First-principles data

At the SevenNet-l3i5+D3(BJ) (machine-learned potential) level, Mg4NiO5 [C2/m, no. 12] (remark: without LO-TO splitting) shows a highest zone-center phonon frequency of 555 cm-1.
According to DFT-HSE06, the (110) surface of Mn2FeGa [Fm-3m] (6.1 Å film) (remark: doubtful: the cells may be in different spin or electronic states, so their differences needn't come from the stated change) has a work function of 4.52 eV.
According to DFT-HSE06, a (10-10) slab of CaScSe2 [R-3m, no. 166] (film thickness 3.4 Å) has a density of states within about 0.2 eV of the Fermi level of 0.510 states/eV per atom.
According to DFT-PBEsol, a (11-20) slab of CsLaTe2 [R-3m, no. 166] (film thickness 4.7 Å) has an ionization energy of 4.80 eV.
According to DFT-PBEsol, Fe4PtPd [P2/m] has a net magnetic moment of 1.89 μB/atom.
According to vdW-DF3-opt1, Sn substituting for Al in HfCu2Al [P63/mmc] (1 in 8) has a density of states within about 0.4 eV of the Fermi level of 0.353 states/eV per atom.
According to r2SCAN+rVV10, a (0001) slab of Ta5W2 [R-3m, no. 166] (film thickness 6.5 Å) has a surface energy of 3.86 J/m2.
According to MGGAC, Ir substituting for Cd in chalcopyrite CdSiAs2 [I-42d] (1 in 10) has a computed widest gap near the Fermi level of 0.687 eV and a computed gap between filled and empty levels of 0.000 eV. Measurements on undoped CdSiAs2 (I-42d) find a band gap of 1.6 eV.
At the PET-OMat-S (machine-learned potential) level, Rh4Ni3Ge [I4/mmm, no. 139] shows an elastic constant C44 of 118.4 GPa, a Poisson's ratio (Hill average) of 0.329, a longitudinal speed of sound in a polycrystal of 5.462 km/s, a transverse speed of sound in a polycrystal of 2.756 km/s and an elastic Debye temperature of 392.4 K.
At the DFT-HSE06 level, a (001) thin film of HfZrCuSi4 (slab thickness of about 7 Å, indexed in the ordered cell, Cu atoms nearest the surface replaced with Ag) shows a density of states within about 0.2 eV of the Fermi level of 0.248 states/eV per atom.
According to r2SCAN+SOC, a Sr atom occupying a Rb lattice site in RbMg4Bi3 [P4/mmm, no. 123] (substituted fraction x = 1/4) has a computed gap between filled and empty levels of 0.000 eV.
According to DFT-r2SCAN, a neutral Al vacancy (next to 6 Al, 2 Cu and 2 Pt) in Pt3Cu2Al10 [I4/mmm] (30-atom cell) has a density of states within about 0.4 eV of the Fermi level of 0.352 states/eV per atom.